HSE06 predicts that VNi (space group P4/nmm) has a computed band gap E_g of 0.00 eV.
r2SCAN+D3(BJ) gives CuSe (space group Pmmn) (remark: doubtful) a mean carrier speed at the Fermi energy of 5.127 10⁵ m/s.
LDA predicts that WRuRhPt (space group Pmmm) has a N(E) within ~0.2 eV of E_F of 0.803 states/eV per atom and a mean carrier speed at the Fermi energy of 3.809 10⁵ m/s.
PBEsol gives Be3CdSe2Te2 (space group C2) (remark: doubtful) an average electron effective mass of 0.49 m0.
PET-OMat-S (machine-learned potential) predicts that Cs3Au2Br (space group Immm) (pressure: 4 GPa) (remark: doubtful: it relaxed to a cell whose proportions differ from the given one's by over 8%) has a lowest q = 0 optical phonon frequency ν_opt (minus sign if imaginary) of 11.19 1/cm.
PBEsol predicts that ScTi3N4 (space group Cmmm) has a ΔE_f of -1.96 eV atom⁻¹.
Stillinger-Weber (force field) predicts that Hg3ZnSeTe3 (space group Cm) has a lowest q = 0 optical phonon frequency ν_opt (minus sign if imaginary) of 42.11 1/cm.
r2SCAN predicts that Heusler MnPd2In (biaxial ε_∥ = -1.5%, (001) plane) (remark: without LO-TO splitting) has a maximum zone-center phonon frequency (no LO-TO splitting) of 186 1/cm.
r2SCAN+D3(BJ) gives chalcopyrite-type ZnGeP2 (remark: without LO-TO splitting) a maximum zone-center phonon frequency (no LO-TO splitting) of 402 1/cm. As measured, it has a highest zone-centre phonon of 399 cm⁻¹ (optical phonon spectroscopy).
vdW-DF-C09 predicts that ZrTaSi2Te2 (space group Imma) has a N(E) within ~0.4 eV of E_F of 0.333 states/eV per atom.
PBEsol predicts that ordered In0.8Al0.2P0.2Sb0.8 (space group I-4m2) has an average volume per atom of 31.5 Å³ per atom.
PBEsol gives Sc2InO (space group R-3m) a lowest q = 0 optical phonon frequency ν_opt (minus sign if imaginary) of 101.6 1/cm, a ρ_ab (phonon-limited, 300 K) of 10.38 micro-ohm cm, a phonon contribution to the c-axis resistivity at 300 K of 56.87 micro-ohm cm, an electron-phonon mass enhancement parameter λ of 0.191 and an electron mean free path λ (300 K) of 15.24 nm.
SCAN0 gives Cs2SnCl4IBr (space group I4mm) a computed band gap E_g of 3.64 eV.
SCAN+rVV10 gives Pb3S2Se (space group I4/mmm) a computed lowest direct bandgap of 0.490 eV.
SevenNet-0 (machine-learned potential) gives RhPtAl2 (space group Fm-3m) an average volume per atom of 14.1 Å³ per atom.
r2SCAN+rVV10 predicts that Ni3Sn (space group I4/mmm) (biaxial ε_∥ = -1%, (110) plane) has a N(E) within ~0.2 eV of E_F of 0.594 states/eV per atom, a mean carrier speed at the Fermi energy of 4.265 10⁵ m/s, an elastic strain energy of 2.426 meV atom⁻¹ and an average in-plane normal stress (+ tensile, − compressive) of -2.925 GPa.
LDA predicts that body-centered cubic SF6 (pressure: 8 GPa) has a lowest q = 0 optical phonon frequency ν_opt (minus sign if imaginary) of -119.2 1/cm.
PBEsol predicts that Ni3AuIn4 (space group Im-3m) has an average volume per atom of 16.2 Å³ per atom.
HSE06 predicts that LiAg2Al (space group Fm-3m) (cell parameters taken from YAg2Al) has a computed band gap E_g of 0.00 eV.
PBEsol predicts that NaAlSnTe3Se (space group P1) has a static relative permittivity of 10.6.
rVV10 predicts that CIN (space group R3m) has a lowest q = 0 optical phonon frequency ν_opt (minus sign if imaginary) of 146.1 1/cm.
SevenNet-0 (machine-learned potential) predicts that CoBiTe (space group Pmn21) (remark: doubtful: it relaxed to a cell whose proportions differ from the given one's by over 8%) has an average volume per atom of 22.6 Å³ per atom.
HSE06 gives ordered AuInS1.5Se0.5 (space group C2) a mean distance between the gold site and the 4 closest atoms of 2.726 Å.
DD-r2SCANH predicts that MgB2C2 (space group Pnnm) has a computed band gap E_g of 2.36 eV.
PET-OMat-S+D3(BJ) (machine-learned potential) gives ordered In0.5Ga0.5S (space group R3m) (under uniaxial strain of +0.5% in the [0001] direction) an average volume per atom of 23.8 Å³ per atom.
r2SCAN predicts that Hf2In2N (space group R-3m) has a lowest q = 0 optical phonon frequency ν_opt (minus sign if imaginary) of 57.60 1/cm.
PBEsol predicts that ordered In0.75Al0.25P (space group I-42m) has an incompressibility of 71 GPa.
LDA predicts that SrMgAg5 (space group I-4m2) (remark: doubtful: it includes the strain energy of another functional's geometry) has a ΔE_f of -0.20 eV atom⁻¹.
PBEsol on HSE06 bands + SOC predicts that AlBNP (space group P3m1) has an isotropically averaged electron mobility μ_e at 300 K of 372.7 cm²/Vs, a basal-plane electron mobility at 300 K of 309.2 cm²/Vs, an electron mobility along the c axis at 300 K of 499.8 cm²/Vs, a μ_h (300 K, directional average) of 193.8 cm²/Vs, a μ_h,ab (300 K) of 266.5 cm²/Vs and a hole mobility along the c axis at 300 K of 48.52 cm²/Vs.
r2SCAN predicts that ordered Ga0.5Al0.5N (space group P3m1) ((10-10) biaxial strain, ε_∥ = +2.4%, ε_⊥ = 0) has a computed lowest direct bandgap of 2.902 eV.
r2SCAN gives Na2BaSrSb2 (space group P-4m2) an average electron effective mass of 0.21 m0.
HSE06 gives ordered Mg0.2Zn0.8O (space group I-4) a computed lowest direct bandgap of 2.926 eV. In experiments on Mg0.2Zn0.8O (alloy, Fm-3m), the smallest direct gap is 4.73 eV (film, abstract says band gap).